Simulation summary

Formula	Symmetry	Case	Theory	Remark	Highest-frequency Γ mode without LO–TO splitting [cm⁻¹]	lab value
ordered Si0.5Ge0.5	No. 51	biaxially strained by +2% in the (010) plane	GFN1-xTB (tight binding)	without LO-TO splitting	397	Si0.5Ge0.5 (diamond-type random alloy, Fd-3m): highest zone-centre phonon = 490 cm⁻¹ (film, 300 K, Raman scattering)
InTe	I4/mcm	-	LDA	without LO-TO splitting	188	-
Mg4N	No. 221	-	revPBE	without LO-TO splitting	406	-
NbTi2CAs2	No. 156	-	SevenNet-l3i5 (machine-learned potential)	without LO-TO splitting	540	-
SiTeO4	No. 65	-	MACE-MPA-0+D3(BJ) (machine-learned potential)	without LO-TO splitting	767	-
Al2Cu4AgNi	No. 160	-	EAM (force field)	without LO-TO splitting	273	-
C	-	two-dimensional structure, in-plane strain: -0.8%, biaxial	PET-OMat-S (machine-learned potential)	without LO-TO splitting	1602	-
MgHfO3	Pm-3m	-	AM05	without LO-TO splitting	665	-
PbGeSiO6	No. 3	-	SevenNet-l3i5 (machine-learned potential)	without LO-TO splitting	1049	-
MgSc2C2	P-6m2	-	AM05	without LO-TO splitting	595	-
GaIn3NSb3	No. 25	-	PET-MAD-S 1.6 (machine-learned potential)	without LO-TO splitting	346	-
Cu2SSe	P-6m2	-	MACE-MPA-0 (machine-learned potential)	without LO-TO splitting	194	-
Al8Ru4Y	No. 139	-	PET-OMat-S (machine-learned potential)	without LO-TO splitting	404	-
HfSSe	P3m1	-	PET-OMAD-S+D3(BJ) (machine-learned potential)	without LO-TO splitting	309	-
MgZn3O4	P-4m2	+1.5% uniaxial strain along [110]	MACE-MPA-0 (machine-learned potential)	without LO-TO splitting	563	-
ZnSnSeTe	No. 123	-	LDA	without LO-TO splitting	130	-